Simulation summary

rev-vdW-DF2 run on 2H-WSe2 (space group P6_3/mmc) finished: volume = 20.8 Å³/atom [lab value: volume 20.15 Å³/atom (diffraction)]
HSE06 run on intermetallic HfAgSn (space group P6_3mc) finished: calculated band gap = 0.00 eV
PBEsol run on intermetallic TiNbRu2 (space group Cmcm) finished: bulk modulus = 245 GPa
r2SCAN+rVV10 run on B6P2AsSb3 (space group P3m1), -0.8% isotropic strain within the (10-10) plane finished: energy relative to the unstrained cell = 2.077 meV/atom, mean in-plane stress, positive in tension = -2.753 GPa
LDA run on LaTa2Ge2 (lanthanum tantalum germanide) (space group I4/mmm) finished: formation energy = -0.56 eV/atom
HSE06 run on intermetallic Nb6SnBi (space group Pm-3) finished: formation energy = -0.20 eV/atom
r2SCAN run on Al2SnSe (space group I-42d), +2% biaxial strain in the (110) plane finished: volume = 27.7 Å³/atom
r2SCAN run on intermetallic MnRu3Sn8 (space group P422) finished: magnetic moment = 0.34 μB/atom
PBEsol+D3(BJ) run on In2Ga2PAs3 (space group Pmm2) finished: volume = 23.9 Å³/atom
BEEF-vdW run on W3SnS7Se (space group P3m1) finished: volume = 21.1 Å³/atom
r2SCAN+D3(BJ)-ATM run on LaSe2 (lanthanum selenide) (space group Immm) finished: static dielectric constant = 14.6
PBE0 run on MgCd3SeTe3 (space group R3m), sheared by +3.6% between the [11-20] and [0001] axes finished: calculated smallest direct gap = 2.287 eV
r2SCAN+D3(BJ)-ATM run on intermetallic Ti3RuCu4 (space group P4/mmm) finished: magnetic moment = 0.02 μB/atom
PET-OMAD-S (machine-learned potential) run on InGa3Al3N7 (indium gallium aluminum nitride) (space group R3m) finished: formation energy = -0.84 eV/atom
r2SCAN+D3(BJ) run on CaCd2ZnSe4 (calcium cadmium zinc selenide) (space group R3m) finished: hole mass (harmonic mean over directions) = 0.520 m_e
PBEsol run on ScTaO4 (scandium tantalum oxide) (space group C2/c) (remark: without LO-TO splitting) finished: highest zone-center phonon = 804 cm-1
vdW-DF-C09 run on YSeCl (space group F-43m) finished: volume = 24.8 Å³/atom
GW (G₀W₀@PBE) run on BiSBr (space group P2_1/m), +0.8% isotropic strain within the (100) plane finished: calculated smallest direct gap = 2.666 eV [lab value: BiSBr (Pnma): smallest direct gap 2.25 eV (nanostructure, optical absorption)]
r2SCAN run on TiSiC2 (space group Pmc2_1) finished: lattice constant a = 3.233 Å, lattice constant b = 5.875 Å, lattice constant c = 4.824 Å, density = 3.623 g/cm³, mean distance to the nearest neighbour = 1.909 Å
PBEsol run on TiP-type ZrAs, sheared by +5.4% between the [11-20] and [0001] axes finished: electron-phonon coupling constant λ = 0.221, electrons' mean free path at 300 K = 8.837 nm
HSE06 run on Sr2MgIn3 (space group Cm) finished: density of states within about 0.2 eV of the Fermi level = 0.338 states/eV per atom
N12 run on RbAu3Si (rubidium gold silicide) (space group R3m) finished: shear modulus (Hill average) = 20.40 GPa, Young's modulus (Hill average) = 55.37 GPa, elastic constant C11 = 109.8 GPa, elastic constant C12 = 59.67 GPa, elastic constant C13 = 48.15 GPa, elastic constant C33 = 70.78 GPa
PET-MAD-S 1.6 (machine-learned potential) run on In4As2PSb (space group I-4), +2% biaxial strain in the (001) plane (remark: without LO-TO splitting) finished: highest zone-center phonon = 286 cm-1
PET-OMat-S (machine-learned potential) run on Ti2TaVC4 (titanium tantalum vanadium carbide) (space group P2/m) finished: lowest optical phonon at the zone centre (negative if imaginary) = 160.0 cm⁻¹
r2SCAN run on SrThBr6 (strontium thorium bromide) (space group R-3), -2% isotropic strain within the (0001) plane (remark: without LO-TO splitting) finished: highest zone-center phonon = 188 cm-1
PBEsol run on intermetallic ScZr2Al (space group I-4m2) finished: formation energy = -0.27 eV/atom
evGW0@PBEsol run on Bi2Sn2O7 (bismuth tin oxide) (space group C2/m), pressurized to 12 GPa finished: calculated band gap = 2.83 eV [lab value: Bi2Sn2O7 (phase not stated) at ambient pressure: optical gap 2.79 eV (powder, direct-transition Tauc plot, UV-vis diffuse reflectance)]
bond-order (force field) run on cubic ZnTe finished: volume = 27.4 Å³/atom [lab value: volume 28.08 Å³/atom (diffraction)]
LDA run on Ba2PbSrO4 (barium lead strontium oxide) (space group P4/mmm) finished: bulk modulus = 102 GPa
HSE06 run on K2PtSe2 (potassium platinum selenide) (space group Immm) finished: calculated band gap = 1.99 eV
MS-PBEl run on intermetallic Zr2AuAg (space group Cmmm), cell parameters taken from Zr2AuZn finished: density of states within about 0.2 eV of the Fermi level = 0.920 states/eV per atom, mean Fermi velocity = 5.247 10⁵ m/s
PBEsol run on V4SiSnC2 (space group P-6m2) (remark: without LO-TO splitting) finished: highest zone-center phonon = 684 cm-1